Calculated properties

According to PBE+D3(BJ), an I dopant on a Te site (next to 3 Ga) in ordered In0.75Ga0.25Te0.5Se0.5 [P3m1] (substitution level 1/8) (remark: doubtful) has a net spin moment of the cell of 0.430 μB and a largest spin moment on one atom of 0.020 μB.

According to PBE, a neutral O monovacancy (next to 1 Al and 1 Sb) in AlBa2SbO6 [P4/mmm] (calculated in a cell of 30 atoms) has a mean outward shift of the defect site's first shell of neighbours of 0.094 Å and a largest shift of a host atom of 0.267 Å.

According to PBEsol, the (010) surface of Ga2AlN3 [Imm2] (4.7 Å film) has a mean distance to the nearest neighbour of 1.856 Å, a distance between the film's outermost nuclei of 3.143 Å and a shortest distance between two atoms of 1.841 Å.

According to PBEsol, a (110) slab of titanium molybdenum silicide TiMoSi4 [F222] (8.2 Å thick film) has a work function of 4.31 eV.

According to PBE, a thin film exposing the (100) face of Ag-In compound AgIn (~12 Å thick ({101} of the parent tetragonal lattice), outermost In replaced by Al) has a mean distance to the nearest neighbour of 2.867 Å, a height between the outermost atoms of 9.669 Å and a distance from a replaced site to the nearest atom of the rest of the film of 2.846 Å.

According to r2SCAN, Sn3Mn6YSiGe2 [P-6m2] has a density of states within about 0.4 eV of the Fermi level of 0.527 states/eV per atom, a spin polarisation near the Fermi level of -13.32 % and a largest spin moment on one atom of 2.618 μB.

At the PBEsol level, a neutral Se monovacancy in pyrite palladium diselenide (24-atom supercell, Pd-rich conditions) shows a formation energy of 0.72 eV.

According to PBEsol, a (110) slab of niobium nitride (NbN) [I41md] (6.1 Å thick film) has an electron affinity of 2.87 eV.

At the optB88-vdW level, half-Heusler SnPtZr shows a theoretical band gap of 1.00 eV.

According to PET-OMat-S (machine-learned potential), NaLiV2O6 [C2/c] has a volume of 14.4 Å³/atom. When it is measured, the volume is 13.27 Å³/atom (diffraction).

At the PBEsol level, a neutral Ti interstitial in ordered Zr0.75Ti0.25O2 [I-42m] (calculated in a cell of 24 atoms) shows a largest shift of a host atom of 0.240 Å.

At the rev-vdW-DF2 level, a neutral W antisite on the Se site (site 2 of 4) in ordered W0.75Mo0.25Se2 [Pmm2] (calculated in a cell of 24 atoms) shows a mean outward shift of the defect site's first shell of neighbours of -0.154 Å and a largest shift of a host atom of 0.160 Å.

At the PBE0 level, RbKBrI [R3m] shows a theoretical widest gap near the Fermi level of 5.782 eV and a theoretical gap between filled and empty levels of 5.782 eV.

At the LDA level, Mg3Hg3Se4S2 [Cm] (remark: doubtful: it includes the strain energy of another functional's geometry) shows a formation energy of -0.72 eV/atom.

At the PBE level, the ordered ZnSe0.5Te0.5(11-20) surface [P3m1] (8.3 Å thick film) shows an ionization energy of 5.49 eV.

At the LDA level, a Cl dopant on a S site in rhodplumsite (Pb2Rh3S2) (substitution level 1/8) shows a density of states within about 0.4 eV of the Fermi level of 0.524 states/eV per atom.

According to PBE0@PBE, In2SeS [R3m] has a theoretical smallest direct gap of 1.533 eV.

At the rVV10 level, a (110) slab of tin titanium oxide SnTiO4 [I41md] (9.5 Å thick film) shows an electron affinity of 5.71 eV.

At the PBE level, a (010) slab of frohbergite (iron ditelluride) (9.2 Å thick film) (remark: doubtful: it includes the strain energy of another functional's geometry) shows a surface energy of 0.89 J/m2.

At the PBE level, the Ni-Fe compound NiFe [Cccm] shows a lattice constant a of 5.025 Å, a lattice constant b of 7.233 Å, a lattice constant c of 4.996 Å, a density of 8.379 g/cm³, a mean distance to the nearest neighbour of 2.498 Å and a shortest distance between two atoms of 2.498 Å. Measurements on NiFe (tetrataenite, P4/mmm) find a density of 8.275 g/cm³ (calculated from cell).

According to PBE, a Ni dopant on a Li site in LiBC5 [Amm2] (25% Ni substitution) has a density of states within about 0.4 eV of the Fermi level of 0.114 states/eV per atom, a spin polarisation near the Fermi level of -36.68 %, a net spin moment of the cell of 0.615 μB and a largest spin moment on one atom of 0.489 μB.

At the TPSS level, the FeSi-type osmium monosilicide(001) surface (9.6 Å thick film) shows a work function of 4.85 eV.

At the r2SCAN level, the Ti-Ru-Cu compound TiRu2Cu [P4/mmm] shows a density of states within about 0.2 eV of the Fermi level of 1.067 states/eV per atom and a mean Fermi velocity of 3.517 10⁵ m/s.

At the HSE06@PBE level, the ordered Ga0.5Al0.5As(11-20) surface [P3m1] (8.1 Å thick film) shows a theoretical smallest direct gap of 2.308 eV.